{"compound": "tetragonal bismuth copper oxyselenide (BiCuOSe)", "space_group": "P4/nmm, No. 129", "lab value": "bulk modulus = 83 GPa (powder, synchrotron XRD in diamond anvil cell)", "method": "PBEsol", "bulk modulus K [GPa]": 88}